DFT results

Formula  Space group  System  Functional  Remark  Result  experiment
Pb2 S2 Se1 Zn1  No. 15  -  DFT-HSE06  -  calculated minimum direct band gap 1.608 eV; hole eff. mass (directional harmonic avg.) 0.367 m_0  -
Pb2 Se5 Sn4 Te1  No. 156  -  AK13  -  calculated bandgap energy 0.8 eV  -
Co1 Mo1 Nb1 Ti1  No. 216  -  DFT-r2SCAN  -  unit-cell parameter a 6.213 Å; density 8.188 g/cm^3; average nearest-neighbor distance 2.690 Å  -
Br1 H3 S1  No. 160  uniaxial strain ∥ [1-100]: -1.5%  PET-OMat-S+D3(BJ) (machine-learned potential)  -  lowest q = 0 optical phonon frequency ν_opt (minus sign if imaginary) 117.3 cm-1  -
Al1 I4 Li1  No. 82  (100) in-plane biaxial strain of -1%  DFT-HSE06  -  calculated minimum direct band gap 4.955 eV; total energy per atom referenced to zero strain 0.272 meV atom⁻¹; half-trace of the in-plane stress tensor (compression negative) -0.108 GPa  -
Cs1 Hg1 Li1 Te2  No. 67  -  HISS+SOC  -  calculated bandgap energy 2.6 eV  -
As1 N2 S1 Zr4  No. 187  -  DFT-PBEsol  -  lowest q = 0 optical phonon frequency ν_opt (minus sign if imaginary) 107.2 cm-1; 300 K lattice-scattering resistivity in the basal plane 21.50 μΩ-cm; c-axis ρ_e-ph at room temperature 37.06 μΩ-cm; electron-phonon coupling constant λ 0.449; mean free path of electrons at room temperature 6.504 nm  -
Na2MoF5  P4/mmm  -  DFT (LDA)  not the ground state  volume 15 Å³/atom  -
LaYO2Te  I4mm  -  DFT-r2SCAN  -  lowest q = 0 optical phonon frequency ν_opt (minus sign if imaginary) 69.36 cm-1; directionally averaged lattice thermal conductivity κ_L at room temperature 6.300 W/mK; in-plane (⊥ c) lattice thermal conductivity at room temperature 7.924 W/mK; average lattice thermal conductivity of the isotopically pure crystal at room temperature 6.400 W/mK  -
Br3 Cs2 Rb1  No. 164  -  DFT-HSE06  -  calculated bandgap energy 5.4 eV  -
Au2 Br1 Cs3  No. 71  at a pressure of 4 GPa  DFT-r2SCAN  -  volume 37 Å³/atom  -
Ga2 La1 Ti2  No. 139  at the lattice parameters of LaSc2Ga2  DFT-r2SCAN  -  product of resistivity and electron mean free path, averaged over directions 15.54 10⁻¹⁶ Ω m²; ρλ figure of merit for basal-plane transport 19.30 10⁻¹⁶ Ω m²; ρλ along the c-axis 11.20 10⁻¹⁶ Ω m²  -
Lu4Se5S  Pm  -  PET-MAD-S 1.6 (machine-learned potential)  -  lowest q = 0 optical phonon frequency ν_opt (minus sign if imaginary) 46.38 cm-1  -
Cd2 Cu1 Ga1 O4  No. 121  -  DFT-PBEsol  -  formation energy -1.1 eV per atom  -
Ta2O5  Cmmm  +3% shear strain between [001] and [100]  DFT-PBEsol  -  total energy per atom referenced to zero strain 2.433 meV atom⁻¹; stress in shear 1.875 GPa  -
LiThNTe  R-3m  -  r²SCAN+D4  -  formation energy -1.7 eV per atom  -
Au2 Cu1  No. 12  -  DFT-HSE06  -  volume 16 Å³/atom  -
C4 Cu1 Ga1 P4  No. 215  -  DFT-HSE06  -  calculated bandgap energy 4.0 eV  -
Bi2 O2 Se1  No. 139  -  DFT-HSE06  -  lowest q = 0 optical phonon frequency ν_opt (minus sign if imaginary) 22.35 cm-1  -
Al2 Bi3 Ga1 H3 Rb3  No. 146  +3% strain along [1-100], no Poisson relaxation  DFT-HSE06  doubtful: two programs disagree under PBEsol  smallest first-neighbour distance of hydrogen 1.645 Å; longest H bond length in the first coordination shell 1.655 Å  -
Ca1 Nb2 O6  No. 12  -  DFT-PBEsol  without LO-TO splitting  ω_max(Γ) 850 cm-1  Ca1 Nb2 O6 (Pbcn): highest zone-centre phonon = 904 cm⁻¹ (powder, FT-Raman at room temperature)
Mg1 S2 Zn1  No. 122  -  DFT (LDA)  -  formation energy -1.2 eV per atom  -
Ba1 Ir1 O6 Sn1  No. 149  -  rev-vdW-DF2  not the ground state  magnetic moment 0.3 μ_B/atom  -
Cd1 Cu1 K1 S2  No. 67  -  DFT-PBEsol  -  direction-averaged optical dielectric constant 5.149; static refractive index n(0) averaged over directions 2.269  -
Cu1 Mo1 Nb1 Ti1  No. 216  -  SevenNet-l3i5 (machine-learned potential)  -  volume 16 Å³/atom  -
Ge1 S2  No. 92  -  DFT-HSE06  -  volume 24 Å³/atom  Ge1 S2 (I-42d): volume = 22.88 Å³/atom (diffraction)
Ga2 Se3  No. 8  -  DFT-r2SCAN  -  ω_max(Γ) of the simulation cell 306.8 cm-1  -
Ir1 Li3 O4  No. 65  -  HISS  not the ground state  calculated bandgap energy 2.6 eV  -
MgAg2SnSe4  I-42m  -0.5% biaxial strain in the (100) plane  rMS-RPBEl  -  volume 28 Å³/atom  -
RbLiI2  Cmcm  -  DFT-PBEsol  -  shear modulus (VRH average) 3.51 GPa; polycrystalline Young's modulus (Hill) 9.64 GPa; Hill-averaged Poisson ratio 0.374; polycrystalline P-wave velocity 2.159 km/s; v_t (polycrystal) 0.969 km/s  -
In2 O1 Y6  No. 225  -  PET-OMAD-S (machine-learned potential)  -  bulk modulus B_0 64 GPa  -
Ag1 In1 O8 Te2  No. 12  (001) in-plane biaxial strain of +1.5%  DFT-PBEsol  doubtful: it relaxed to a cell whose proportions differ from the given one's by over 8%; without LO-TO splitting  ω_max(Γ) 785 cm-1  -